Calculated properties

Formula; Space group; System; Method; Remark; Result; measured
BaBrNNa₂; P4/mmm; -; PET-OMat-S (machine-learned potential); -; elastic constant C44 17.94 GPa; -
Al₂Ga₄N₃P₃; P3m1; external pressure of 3 GPa; PBEsol; -; dilatation ΔV/V -2.458 %; -
BaCa₃S; Pm3̄m; -; PET-OMAD-S (machine-learned potential); -; softest optical mode frequency at q = 0 (negative if unstable) 81.08 cm⁻¹; -
Ge₂SbScTe₅; P3m1; -; HSE06; -; computed lowest direct bandgap 0.624 eV; -
VW3; Cmmm; +0.5% biaxial strain in the (001) plane; PET-MAD-S 1.6 (machine-learned potential); -; V/N 15.5 Å3/atom; -
calcium difluoride; Fm3̄m; -; RPBE; -; "Hill shear modulus 34.06 GPa; polycrystalline Young's modulus (Hill) 87.55 GPa; elastic constant C11 141.2 GPa; elastic constant C12 31.28 GPa; elastic constant C44 24.47 GPa"; shear modulus 42.4 GPa (fluorite, 298 K, isotropic average), Young's modulus 108 GPa (cubic, 293 K, polycrystal average from single-crystal data), C11 164.2 GPa (298 K, adiabatic), C12 43.98 GPa (single crystal, 298 K), C44 33.9 GPa (293 K)
MoS₂Se₂W; P3m1; ε = +2% along [112̄0], all other strain components zero; HSE06@PBE; -; computed VBM–CBM gap 1.17 eV; MoS2Se2W (alloy, P63/mmc): optical gap 1.74 eV (nanostructure, UV-Vis absorbance)
Hg₄SSe₂Te; P3m1; -; SevenNet-0 (machine-learned potential); -; "elastic constant C44 7.45 GPa; Poisson's ratio (Voigt–Reuss–Hill average) 0.408; longitudinal wave speed cL in a polycrystal 2.596 km s⁻¹; speed of sound (shear waves, polycrystal) 1.022 km s⁻¹; Debye temperature ΘD from the average sound velocity 109.3 K"; -
molybdenum(IV) telluride; -; freestanding sheet, under an in-plane biaxial strain of +6%; r2SCAN; -; "electronic density of states near the Fermi level (within about 0.2 eV) 0.325 states/eV per atom; strain energy per atom 86.19 meV/atom; mean in-plane stress (σxx + σyy)/2 (negative in compression) 5.264 N/m"; -
AgBMgO₃; P6₃/mmc; -; PBE0@PBE; -; computed VBM–CBM gap 3.14 eV; -
O₆SnSr₂Ti; Amm2; with the lattice vectors of Ba₂TiSnO₆; r2SCAN; -; computed lowest direct bandgap 3.543 eV; -
BiSbTe₃; -; freestanding sheet, under an in-plane biaxial strain of +1.6%; HSE06@PBE; -; conduction band minimum below the vacuum level 4.29 eV; -
Ba₃BiP; P6̄m2; -; PBE+D3(BJ); -; computed lowest direct bandgap 0.579 eV; -
4H-ZnS; P63mc; -; mBJ; -; computed lowest direct bandgap 3.799 eV; band gap 3.85 eV (4H)
LaNi2Si2; I4/mmm; at 3 GPa; PBE; -; "unit cell dimension a 4.091 angstrom; crystal density 6.466 g/cc; mean NN distance 2.501 angstrom; mean bond length between the La site and its 16 nearest neighbours 3.154 angstrom"; LaNi2Si2 (I4/mmm) at ambient pressure: a = 4.112, c = 9.712 Å (polycrystal, Guinier powder X-ray diffraction)
ordered Sc₀.₅In₀.₅N; C2/m; +4.5% (001) biaxial strain; mBJ; -; computed VBM–CBM gap 1.80 eV; -
ordered Si₀.₅Ge₀.₅; P6̄m2; -; LDA; -; V/N 21.1 Å3/atom; -
ordered Ga₀.₅Al₀.₅As; Cm; -; HSE06@PBE; -; computed lowest direct bandgap 1.679 eV; -
BRe₃; Cmcm; [010] axis strained uniaxially by +2%; PBE; -; V/N 12.6 Å3/atom; unstrained BRe3 (Cmcm): volume 12.21 Å³/atom (diffraction)
wurtzite gallium monoarsenide; P6₃mc; -; LDA; -; V/N 22.1 Å3/atom; GaAs (F-43m): volume 22.59 Å³/atom (diffraction)
rock-salt TaC; Fm-3m; -; PET-OMAD-S (machine-learned potential); without LO-TO splitting; maximum zone-center phonon frequency (no LO-TO splitting) 567 cm⁻¹; -
Al₄Ba; I4/mmm; -; PBE; -; V/N 23.8 Å3/atom; -
LuEu4Mo2B7; Cmmm; -; PBE+U; -; V/N 18.0 Å3/atom; -
Mo₇Ti; C2/m; -; EAM (force field); -; V/N 15.8 Å3/atom; -